First-principles data

With HSE06@PBE, we obtain for Cd(Zn)^× in CdMgZn2Se4 (P-42m) (32-atom cell) a calculated largest E_g near the Fermi energy of 2.088 eV and a calculated E_LUMO − E_HOMO of 2.088 eV.
With GGA-PBEsol, we obtain for Pt3Au (Pm-3m) a D_calc of 21.05 g/cm³, a mean nearest-neighbour distance of 2.794 Å, a lattice constant a of 3.952 Å, an average distance d_avg from Pt to the 12 nearest atoms of 2.794 Å and an average distance d_avg from Au to the 12 nearest atoms of 2.794 Å.
With GGA-PBEsol, we obtain for Pb3Sn (P63/mmc) a density of states within about 0.2 eV of the Fermi energy of 0.505 states/eV per atom.
With GGA-PBE, we obtain for InGaNAs (R3m) (remark: doubtful) a Fermi-surface average of v_F of 3.695 10⁵ m/s.
With rSCAN, we obtain for Ga(Cd) in a sheet of cadmium(II) iodide (1 in 12) an ionisation energy of 5.64 eV.
Calculations on TaNbAsP (Imm2) with GGA-PBEsol yield a formation enthalpy of -0.88 eV atom⁻¹.
With r²SCAN, we obtain for ThCr2Si2 (I4/mmm) a density of states within about 0.4 eV of the Fermi energy of 0.431 states/eV per atom and a largest atomic spin magnetic moment of 2.733 μB. Measurements on ThCr2Si2 (I4/mmm) find an ordered moment of 1.2 μB (for Cr, give or take 0.15, at 1.5 K, by neutron diffraction, on a powder).
With MACE-MPA-0+D3(BJ) (machine-learned potential), we obtain for an isolated sheet of ε-indium(II) selenide (2 layers) an energy of cleavage of 0.28 J/m².
Calculations on Zr3CN (R3c) with LDA yield a density of states within about 0.4 eV of the Fermi energy of 0.626 states/eV per atom.
With GGA-PBEsol, we obtain for a (100) slab of KH2N (P4_2/ncm) (7.4 Å film) a calculated bandgap energy of 1.98 eV.
Calculations on a neutral Sn vacancy in K4SnTe4 (P-43m) (36-atom cell, from the pure elements) with PET-OMat-S (machine-learned potential) yield an E_form of 3.01 eV.
Calculations on a (11-20) slab of RuIr (R-3m) (5.4 Å film) with GGA-PBEsol yield a surface formation energy of 3.37 J/m².
With GGA-PBEsol, we obtain for the (11-20) surface of GaAlN2 (R3m) (7.8 Å film) a surface formation energy of 2.18 J/m².
Calculations on a film with its surfaces parallel to the (100) planes of TaAsP (about 12 Å thick (on the ordered crystal's own axes)) with GGA-PBEsol yield a lattice constant a of 3.299 Å, a unit cell dimension b of 7.650 Å, a mean nearest-neighbour distance of 2.543 Å and a distance between the outermost atomic planes of 10.21 Å.
Calculations on Ti2PtNiSi2 (Pmn2_1) with r²SCAN yield a formation enthalpy of -0.97 eV atom⁻¹.
Calculations on Fe(Zn) (site 2 of 2) in Mg2CdZn2O5 (R3m) (25% Fe) with r²SCAN (remark: doubtful: the k-mesh, or the interpolation on it, may be too coarse) yield a ⟨d⟩ from the doped site to its 4 NNs of 1.986 Å.
Calculations on an isolated sheet of TiSeTe with GGA-PBE (remark: doubtful) yield a conduction band minimum below the vacuum level of 5.12 eV.
Calculations on a (001) slab of rock-salt hafnium mononitride (6.8 Å film) with RPBE yield a work function of 2.10 eV. Measurements on HfN (Fm-3m) find a work function of 3.7 eV.
With GGA-PBEsol, we obtain for a neutral Sb vacancy (5-fold site) in LaPd2Sb2 (P4/nmm) (30-atom cell, from the pure elements) an E_form of 3.04 eV.
Calculations on Co3NiH4 (Pm-3m) with PET-OMat-S (machine-learned potential) yield a G_H of 77.47 GPa, a modulus of elasticity (Hill average) of 206.6 GPa, a Γ-point frequency of the computational cell's topmost phonon branch of 717.0 cm⁻¹, a ΔE_mix vs. Fm-3m NiH and Fm-3m CoH of 28.02 meV/atom, a Poisson's ratio (Voigt–Reuss–Hill average) of 0.333 and a polycrystalline longitudinal elastic wave velocity v_l of 6.294 km s⁻¹.
With PBE0@PBE, we obtain for a (110) film of AlAs (about 12 Å thick) a calculated smallest valence-to-conduction band gap at the same k-point of 2.926 eV.
With rSCAN, we obtain for a neutral O vacancy in CuCrO2 (C2/m) (32-atom cell, from the pure elements) (remark: doubtful: it includes the strain energy of another functional's geometry) an E_form of 5.06 eV.
Calculations on an isolated sheet of Tl2ClI (Amm2) (1 layer) with GGA-PBEsol (remark: doubtful) yield a conduction band minimum below the vacuum level of 2.85 eV.
Calculations on V(Al)^× (next to 8 Al, 1 Nb, 1 Ti and 2 W) in TiNbW2Al12 (I4/mmm) (32-atom cell, from the pure elements) with GGA-PBE (remark: doubtful: it includes the strain energy of another functional's geometry) yield an E_form of 1.65 eV.
With optB88-vdW, we obtain for HfNbS4 (P2/m) a density of states within about 0.2 eV of the Fermi energy of 0.388 states/eV per atom.
Calculations on a vanadium substitutional on Ta in TaNbP2 (P-6m2) (1 in 9) with rSCAN (remark: doubtful: it includes the strain energy of another functional's geometry) yield a substitutional energy of 0.61 eV.
Calculations on the (110) surface of TiNbGa2 (Pmmm) (9.1 Å film) with rev-vdW-DF2 yield a surface formation energy of 1.73 J/m².
Calculations on Au3AgIn (P3m1) with PET-OMAD-S (machine-learned potential) yield a volume per atom of 19.8 Å³ per atom.
Calculations on a (100) slab of NaAlGe (P4/nmm) (4.2 Å film) with GGA-PBE yield a conduction band minimum below the vacuum level of 3.05 eV.
Calculations on ZrTi5N6 (C2/m) with PET-MAD-S 1.6 (machine-learned potential) yield a volume per atom of 10.0 Å³ per atom.
Calculations on S(As) (next to 2 Ge and 1 Si) in a sheet of Ge3Si3P4As2 (16.7% S) with GGA-PBE (remark: doubtful: the k-mesh, or the interpolation on it, may be too coarse) yield a calculated largest E_g near the Fermi energy of 1.378 eV.
With GGA-PBEsol, we obtain for a (100) slab of W2Mo5 (C2/m) (4.7 Å film) a calculated bandgap energy of 0.00 eV.